LDA predicts that Sc₂AlGaO₆ in R3 (+1.2% (0001) biaxial strain) has a calculated minimum direct energy gap of 4.088 eV. GGA-PBEsol gives GePbCSn in P3m1 (+3% (0001) biaxial strain) a strain perpendicular to the (0001) plane of -1.401 %. revPBE gives cubic perovskite ScLaO3 in Pm-3m a shear modulus (VRH average) of 92.29 GPa, a Young's modulus (Voigt–Reuss–Hill average) of 230.0 GPa, an elastic stiffness constant C11 of 308.1 GPa, an elastic stiffness constant C12 of 72.31 GPa and an elastic stiffness constant C44 of 78.28 GPa. PBE+D3(BJ) predicts that BiYO₂Te in I4mm (uniaxial ε_[100] = +2.4%, ε⊥ = 0) (remark: doubtful) has a static relative permittivity of 67.2. WC predicts that PdNiGeSi in Pm has a calculated bandgap of 0.00 eV. As measured, ZrNi (Cmcm) has a volume of 16.65 Å³/atom (diffraction). r²SCAN predicts that CrB-type ZrNi has a volume of 16.5 Å3/atom. GGA-PBEsol gives MoCoSi in F-43m (-1% biaxial strain in the (001) plane) a DOS near EF (about ±0.2 eV) of 1.360 states/eV per atom, an average Fermi velocity of 1.897 10⁵ m/s, a spin polarisation near the Fermi level of 27.53 %, a max. atomic spin moment ms of 0.278 Bohr magnetons, a strain energy of 3.215 meV per atom and a mean in-plane stress (negative in compression) of -3.597 GPa. SevenNet-0 (machine-learned potential) gives NbMnC in Pnc2 (under uniaxial strain of +1.2% in the [001] direction) a volume of 11.9 Å3/atom.